First-principles data

Crystal & Symmetry & System & Functional & Remark & Result & measured \\
\hline
trigonal RhPt$_2$ & No. 164 & - & revPBE & - & density of states within about 0.2 eV of the Fermi level 1.920 states/eV per atom; mean Fermi velocity 3.530 10⁵ m/s & - \\
Ag2PtZn & P4/mmm & - & DFT-PBE & doubtful & mean Fermi velocity 8.057 10⁵ m/s & - \\
antifluorite Na2Se & Fm-3m & +2% uniaxial strain along [001], other dimensions held & DFT-PBE & - & computed smallest direct gap 1.957 eV & - \\
orthorhombic SrTaNb$_2$O$_6$ & No. 38 & - & BLYP & - & density of states within about 0.2 eV of the Fermi level 0.317 states/eV per atom & - \\
orthorhombic SiGe & No. 51 & +3.6% strain applied along the [001] axis & DFT-PBE & - & energy relative to the unstrained cell 9.234 meV/atom; uniaxial stress, positive in tension 3.848 GPa & - \\
monoclinic lithium niobate (LiNbO$_3$) & No. 12 & +0.8% strain applied along the [010] axis & DFT-PBEsol & - & longest distance from Li to its first shell of neighbours 2.065 Å; mean transverse strain -0.054 % & - \\
orthorhombic PbGeS$_2$ & No. 26 & - & PBE0@PBE & - & computed smallest direct gap 2.402 eV & - \\
monoclinic Mo$_4$S$_5$Te$_3$ & No. 6 & +2% strain applied along the [010] axis & PBE+D3(BJ) & - & longest distance from Te to its first shell of neighbours 2.711 Å; mean transverse strain -0.374 % & - \\
spinel nickel germanate & - & (001) biaxial strain, ε = -1.6% & rigid-ion Morse (force field) & - & energy relative to the unstrained cell 4.796 meV/atom; mean in-plane stress, positive in tension -4.876 GPa & - \\
SrC2-II & C2/c & -3% uniaxial strain along [001] & optB88-vdW & - & mean electron mass 0.49 electron masses & - \\
trigonal copper aluminum oxide (CuAlO$_2$) & No. 156 & - & MACE-MPA-0 (machine-learned potential) & - & volume 11.7 Å³ per atom & CuAlO2 (R-3m): volume = 10.04 Å³/atom (diffraction) \\
cubic BaMgAgN & No. 216 & - & DFT-PBE & - & volume 22.0 Å³ per atom & - \\
tetragonal copper gallium telluride (CuGaTe$_2$) & No. 141 & - & PBEsol+D3(BJ) & doubtful: it includes the strain energy of another functional's geometry & energy of formation -0.10 eV per atom & CuGaTe2 (I-42d): formation enthalpy = -168.2 kJ/mol, or -0.4358 eV/atom \\
monoclinic AgCrHfS$_4$ & No. 10 & +1.6% strain applied along the [100] axis & DFT-PBE & - & largest spin moment on one atom 2.646 μB & - \\
rhombohedral PdCoOS & No. 160 & +2.4% strain applied along the [0001] axis & DFT-PBE & - & volume 13.3 Å³ per atom & - \\
hexagonal strontium titanate (SrTiO$_3$) & No. 194 & +1% strain applied along the [1$\bar{1}$00] axis & DFT-PBEsol & - & mean electron mass 0.66 electron masses & SrTiO3 (Pm-3m): electron mass = 1.5 mₑ (a cyclotron mass, at a low temperature, by quantum oscillations, on electron-doped single crystals) \\
yavapaiite-type BaGeP2O8 & C2/m & -1% uniaxial strain along [100] & CHGNet 0.3.0 (machine-learned potential) & - & volume 13.5 Å³ per atom & unstrained BaGeP2O8 (C2/m): volume = 12.95 Å³/atom (293 K, diffraction) \\
trigonal Tl$_2$Ga$_2$SSe$_3$ & No. 156 & - & PBE+D4 & doubtful: it includes the strain energy of another functional's geometry & energy of formation -0.34 eV per atom & - \\
trigonal Cu$_3$Se$_2$Te & No. 156 & +3% (0001) biaxial strain, out-of-plane dimension fixed & DFT-PBE & - & density of states within about 0.4 eV of the Fermi level 0.376 states/eV per atom & - \\
B2PN & P-4m2 & -2.4% biaxial strain in the (001) plane, other dimensions held & DFT (r2SCAN) & - & mean electron mass 0.27 electron masses & - \\
LaSbSc2O6 & R32 & - & DFT-PBEsol & - & volume 12.9 Å³ per atom & - \\
Mg2CdZn3Se6 & P3m1 & - & DFT-PBE & doubtful: it includes the strain energy of another functional's geometry & energy of formation -0.85 eV per atom & - \\
tetragonal Cs$_2$LiBiCl$_6$ & No. 123 & - & DFT-PBEsol & without LO-TO splitting & top optical phonon 256 cm⁻¹ & - \\
hexagonal VCoSi & No. 189 & using the TiCoSi cell parameters & DFT-PBEsol & - & mean distance to the nearest neighbour 2.376 Å; mean distance from the V site to its 15 nearest neighbours 2.796 Å & - \\